Calculated properties

| Crystal | Symmetry | System | Functional | Remark | Result | measured |
|---|---|---|---|---|---|---|
| Ag1 Cu2 P1 Te4 | I-42m | - | N12 | doubtful: the gap is so narrow that the bands may be crossed or inverted | computed smallest direct gap 0.090 eV | - |
| Ag2GeSTe2 | Cmc21 | - | B1WC | - | computed smallest direct gap 0.859 eV; median energy of the optical transitions 3.685 eV | - |
| Al2 As1 Ga3 N1 P3 | C222_1 | - | HSE | - | computed smallest direct gap 1.923 eV | - |
| Cd2 O3 Te2 Zn3 | P1 | at the lattice parameters of Mg2Zn3Te2O3 | DD-r2SCANH | - | computed smallest direct gap 1.218 eV | - |
| C17H13F3O5S | P-1 | under 0.5 GPa pressure | rVV10 | - | computed smallest direct gap 1.695 eV | - |
| O2 Sr1 | I4/mmm | ε = +2% along [100], all other strain components zero | HSE | - | computed smallest direct gap 4.511 eV; energy relative to the unstrained cell 3.020 meV/atom; uniaxial stress, positive in tension 3.365 GPa | - |
| Cl6 Mo1 | P-31m | - | evGW0@r2SCAN | - | computed smallest direct gap 3.060 eV | - |
| Bi1 F6 Tl1 | R-3 | - | HSEsol | - | computed smallest direct gap 3.005 eV | - |
| I4 K1 Rb3 | Cmmm | - | CAM-B3LYP | - | computed smallest direct gap 7.593 eV | - |
| C30H12O4 | P-1 | - | Hartree-Fock | - | computed smallest direct gap 6.707 eV | C30H12O4 (P-1): optical gap 2.2 eV (film, UV-vis absorption onset) |
| cubic perovskite BaZrO3 | - | (110) in-plane biaxial strain of -3% | vdW-DF-C09 | - | computed smallest direct gap 3.099 eV | unstrained BaZrO3 (cubic perovskite, Pm-3m): smallest direct gap 4.86 eV (UV-visible transmittance) |
| Zr4Se5S3 | Pm | - | rev-vdW-DF2 | - | computed smallest direct gap 0.455 eV | - |
| Ca1 O3 Zn2 | Immm | under 5 GPa pressure | B3LYP | - | computed smallest direct gap 4.184 eV | - |
| C6H14As4O4Te2 | P-1 | - | r2SCAN0 | - | computed smallest direct gap 2.300 eV | - |
| Ba2AlGeP | P21/m | - | PBE0 | - | computed smallest direct gap 1.577 eV | - |
| Ge1 La1 Te3 | P-31m | - | rev-vdW-DF2 | - | computed smallest direct gap 0.803 eV | - |